Calculated properties

Q: What does PET-OMat-S (machine-learned potential) give for Sr2AgAuSb2 in P-6m2?
A: The isotropic shear modulus μ (Hill approximation) is 24.94 GPa, the polycrystalline Young's modulus (Hill) is 63.11 GPa, the elastic modulus C11 is 107.2 GPa, the elastic modulus C12 is 43.56 GPa, the elastic modulus C13 is 22.71 GPa and the elastic modulus C33 is 49.67 GPa.

Task: estimate the MACE-MPA-0 (machine-learned potential) result for LaYFe2O6 in R32.
Answer: frequency of the lowest Γ-point optical mode (negative values denote imaginary frequencies) -91.23 cm^-1

Q: What does r2SCAN give for WAsBi in Pmn21, orthorhombic (remark: doubtful: it includes the strain energy of another functional's geometry)?
A: The heat of formation is 0.43 eV/atom.

Q: What does PBEsol give for β-K2SO4-type barium orthosilicate ((010) plane strained biaxially by +1.5%)?
A: The lattice strain Δd/d_0 of the (010) planes is -1.104 %.

Q: What does PBE give for Si3P4 in P63/m, hexagonal?
A: The heat of formation is 0.07 eV/atom.

Q: What does r2SCAN give for TiC3O8 in Cmmm, orthorhombic?
A: The average volume per atom is 8.9 A^3/atom.

Q: What does PBEsol give for lonsdaleite silicon (remark: without LO-TO splitting)?
A: The highest-frequency Γ mode without LO–TO splitting is 504 cm^-1.
When Si (P63/mmc) is measured, the highest zone-centre phonon is 516 cm⁻¹ (4-layer polytype, powder, Raman at room temperature).

Task: estimate the LDA result for Sn2S3Se in Cm, monoclinic (pressure: 6 GPa) (remark: doubtful).
Answer: directional harmonic mean hole mass ⟨1/m_h*⟩⁻¹ 0.681 m_0

Task: estimate the PET-OMat-S (machine-learned potential) result for Mg4Sn3SiP8 in P3m1.
Answer: average volume per atom 24.7 A^3/atom

Q: What does PET-OMat-S (machine-learned potential) give for HfZr3Cu2 in P2/m, monoclinic?
A: The isotropic shear modulus μ (Hill approximation) is 43.91 GPa, the polycrystalline Young's modulus (Hill) is 115.6 GPa, the VRH Poisson's ratio is 0.316, the longitudinal wave speed c_L in a polycrystal is 4.426 km s⁻¹, the polycrystalline transverse sound velocity is 2.296 km s⁻¹ and the Debye temperature Θ_D from the average sound velocity is 285.5 K.

Q: What does LDA give for Pb2ZrSnO6 in R3m, rhombohedral?
A: The frequency of the lowest Γ-point optical mode (negative values denote imaginary frequencies) is -106.1 cm^-1.

Q: What does PET-OMAD-S (machine-learned potential) give for Ti3Nb2N5 in R-3m, rhombohedral ((10-10) plane strained biaxially by +0.8%)?
A: The strain energy is 1.913 meV atom⁻¹ and the mean in-plane stress (negative in compression) is 3.837 GPa.

Q: What does PET-OMat-S (machine-learned potential) give for MnFe5 in P2/m, monoclinic ((010) plane strained biaxially by +1%)?
A: The strain energy is 2.094 meV atom⁻¹ and the mean in-plane stress (negative in compression) is 2.909 GPa.

Q: What does PBE+U give for K2Fe2O3F2 in C2/m?
A: The largest single-site spin moment (m_max) is 4.180 Bohr magnetons.

Task: estimate the PBEsol result for TaCuAl10 in R-3, rhombohedral (uniaxial strain ε = +2% along [0001]).
Answer: N(E) within ~0.4 eV of E_F 0.445 states/eV per atom, strain energy 2.328 meV atom⁻¹ and σ (uniaxial, tension positive) 2.256 GPa

Q: What does PBE give for Si2GeSn in P3m1, trigonal (pressure: 1 GPa) (remark: without LO-TO splitting)?
A: The highest-frequency Γ mode without LO–TO splitting is 447 cm^-1.